formula, symmetry, system, functional, remark, result, measured
PaNTe, "Pmmn, no. 59", -, r²SCAN+rVV10, -, mass per unit volume 7.89 g/cm^3; decomposition energy (negative if stable) 349 meV/atom; cohesive energy per atom 6.17 eV per atom, -
Hg₃(BO₃)₂ (mercury(II) orthoborate), "P1̄, no. 2", -, r²SCAN+rVV10, -, ΔE_f -1.36 eV per atom, -
CdNi2O3, P-3m1, start: HSE06, DFT (HSE06), -, HSE06 band gap before the G0W0 quasiparticle correction 2.30 eV, -
Mg₁₂Mn₂GeO₁₆, "I4/mmm, no. 139", -, r²SCAN+U, -, cell volume per atom 9.8 Å³ per atom, -
manganese ruthenium silicide MnRuSi, "Pnma, no. 62", -, r²SCAN, -, magnetic moment 0.00 Bohr magnetons per atom, -
rubidium magnesium vanadium chloride Rb₂MgVCl₆, "Pmma, no. 51", -, r²SCAN, -, magnetic moment 0.00 Bohr magnetons per atom, -
lead magnesium fluoride Pb₂MgF₆, "P3̄, no. 147", -, G0W0@r²SCAN (with r²SCAN's spin-orbit coupling added), -, smallest direct bandgap in single-shot GW (G₀W₀) with spin–orbit effects 7.17 eV; theoretical energy of the minimum direct gap above E_g in G₀W₀ with SO coupling 0.19 eV, -
potassium lithium manganese telluride KLiMnTe₂, "I4̄m2, no. 119", -, r²SCAN+rVV10, -, mass per unit volume 4.09 g/cm^3; cohesive energy per atom 3.23 eV per atom, -
cesium ytterbium magnesium fluoride Cs₂YbMgF₆, "Fm3̄m, no. 225", -, GGA-PBE, -, theoretical minimum direct band gap 0.19 eV, -
cesium silver scandium iodide Cs₂AgScI₆, "Fm3̄m, no. 225", -, HSE, -, theoretical energy gap 3.09 eV, -
Rb3AgO2, Ibam, -, r²SCAN+rVV10, -, cell volume per atom 23.2 Å³ per atom, Rb3AgO2 (P212121): volume = 24.55 Å³/atom (diffraction)
potassium barium niobium oxide KBaNbO₄, "C2/m, no. 12", -, DD-RSH-CAM with spin-orbit coupling, -, theoretical energy gap 7.79 eV, -
K₃Ho(PO₄)₂, "P2₁/m, no. 11", -, r²SCAN, 4f moments left out, magnetic moment 0.00 Bohr magnetons per atom, -
SrCo3O6, P-31m, -, r²SCAN, -, cell volume per atom 11.9 Å³ per atom, -
CuPt2AuS3, Imma, -, r²SCAN+rVV10, -, ΔE_f -0.28 eV per atom, -
NiSn₂ intermetallic, "Fm3̄m, no. 225", -, r²SCAN, -, ΔE_f -0.13 eV per atom, -
sodium manganese oxide Na₃Mn₂O₅, "P1̄, no. 2", -, r²SCAN, -, ΔE_f -1.99 eV per atom, -
NbIrSn intermetallic, "F4̄3m, no. 216", -, GGA-PBE, -, magnetic moment 0.00 Bohr magnetons per atom, -
lithium iron palladium fluoride LiFePdF₆, "P4̄2₁m, no. 113", -, r²SCAN+U, -, largest altermagnetic band splitting 0.28 eV; mean altermagnetic spin-splitting energy ⟨ΔE⟩ 0.072 eV; energy of the lowest non-altermagnetic order relative to the lowest altermagnetic order 6.5 meV per magnetic atom, -
Li₃(CN₂)(OCN), "P3m1, no. 156", -, r²SCAN, -, ΔE_f -0.85 eV per atom, -
CsDyCdSe3, Cmcm, -, HSE, 4f levels left out, theoretical minimum direct band gap 3.11 eV, "band gap = 2.51 eV (single crystal, (001) face)"
barium gallium lead hydride BaGaPbH, "P3m1, no. 156", -, HSE, -, mass per unit volume 6.84 g/cm^3; decomposition energy (negative if stable) 17 meV/atom, -
Ta₂MoOs intermetallic, "Fm3̄m, no. 225", -, GGA-PBEsol, -, cell volume per atom 15.9 Å³ per atom, -
RbAgPSe₃, "C2/m, no. 12", -, r²SCAN+rVV10, -, mass per unit volume 4.61 g/cm^3; decomposition energy (negative if stable) 29 meV/atom; cohesive energy per atom 3.17 eV per atom, -